1. HfLa₃Sb₅ (space group P6₃/mcm), spin polarisation off: r²SCAN+rVV10 volume 28.3 Å3/atom
2. Cs₄Sb₂I₃Cl₉ (space group P4mm): HSE06 with spin-orbit coupling difference between the direct and fundamental band gaps (HSE06+SOC) 0.09 eV, SOC-induced band gap narrowing (HSE06) 0.03 eV
3. AlLi₂KF₆ (space group C2/m): r2SCAN meta-GGA ΔEf -3.46 eV per atom
4. KTcTlH9 (space group R3): r2SCAN meta-GGA volumetric mass density 3.37 g/cm³, cohesive energy 2.60 eV per atom
5. Na2GeOS2 (space group Cmc21): r2SCAN meta-GGA ion-clamped dielectric constant (r²SCAN) 3.35
6. Au₂La (space group P6/mmm): r2SCAN meta-GGA volume 24.3 Å3/atom
7. BeF2 (space group F-43m): DFT (PBE) volumetric mass density 1.19 g/cm³, decomposition energy (negative if stable) 43 meV atom⁻¹, cohesive energy 5.23 eV per atom [measured: BeF2 (amorphous, glass): density = 1.982 g/cm³; BeF2 (phase not stated): cohesive energy = 359.4 kcal/mol, or 5.195 eV per atom]
8. CoF₃ (cobaltic fluoride) (space group C2/c), double counting: following, kelvin: 600: PBEsol+DMFT at 600 K, paramagnetic DMFT bandgap Eg in the PM phase 4.0 eV, largest dynamically screened local magnetic moment along a single axis in the paramagnetic phase (DMFT) 3.8 Bohr magnetons, maximum root-mean-square z component of the instantaneous local moment in DMFT 3.83 Bohr magnetons
9. La₂Ca₂O₅ (space group Cmcm): HSE06 hybrid DFT theoretical direct band gap 4.27 eV
10. Bi₂Hg₂PdLi (space group F222): DFT (PBE) volumetric mass density 11.15 g/cm³, cohesive energy 2.01 eV per atom, N(EF) 0.31 per eV per atom
11. LaVO₃ (lanthanum vanadium trioxide) (space group C2/c): HSE06 hybrid DFT redshift of the HSE06 gap Eg upon FM alignment of the moments 0.49 eV, HSE06 band gap in the ferromagnetic state 2.29 eV
12. LaPaO4 (space group I41/amd): r2SCAN meta-GGA volume 14.0 Å3/atom
13. MnTa₄B₅ (space group Cmcm): r2SCAN meta-GGA volume 10.8 Å3/atom
14. HoSeF (space group P4/nmm), compare: structure: PBEsol against the same structure PBEsol energy relative to the lower-energy structure in its trial report -14 meV atom⁻¹
15. Gd6GaSn (space group Fm-3m): r2SCAN meta-GGA ΔEf -0.43 eV per atom
16. Be₅Ni₄ThSi₄ (space group I4/mcm): r2SCAN meta-GGA volumetric mass density 6.41 g/cm³, cohesive energy 4.95 eV per atom, N(EF) 0.268 per eV per atom
17. Sr4CaLa (space group P-3m1): the learned potential PET-MAD, at its own relaxed structure and not DFT's volume after relaxation with a machine learning potential 49.03 Å3/atom, MLIP formation energy (MLIP-relaxed structures) 0.072 eV per atom, ΔE_MLIP vs. competing phases (all phases MLIP-relaxed) 72 meV atom⁻¹
18. AgCdMo2F16 (space group P-1): r²SCAN+U net magnetization 0.00 μB per atom
19. BiRhGdH₂ (space group P6₃/mmc): r2SCAN meta-GGA volume 15.3 Å3/atom
20. GaNiMn₂ (space group Pmma): r²SCAN+rVV10 ΔEf -0.20 eV per atom
21. pyrite-type manganese ditelluride: r²SCAN+rVV10 highest magnetic moment on any atom 4.36 Bohr magnetons, magnetic polarization J 0.00 T, energetic preference for ferromagnetism over the lowest-lying alternative ordering -110 meV per magnetic atom [measured: ordered moment = 5 μB (pyrite, for Mn)]
22. BiMnVO5 (space group P-1): a Pourbaix diagram (r²SCAN+U, with tabulated energies of ions and oxides) peak proportion of atoms other than oxygen and hydrogen passing into solution or the gas phase in the 1.23 to 1.8 V window at pH 0 67 %, V(O-containing solid products)/V(parent) at maximum ΔG_pbx over 1.23 to 1.8 V, pH 0 0.4
23. ordered Sn₀.₅Ge₀.₅Se (space group Pmc2₁): r²SCAN+rVV10 volume 25.3 Å3/atom
24. Pt₃V₂Sc₃ (space group P6₃/mcm): r2SCAN meta-GGA volume 17.6 Å3/atom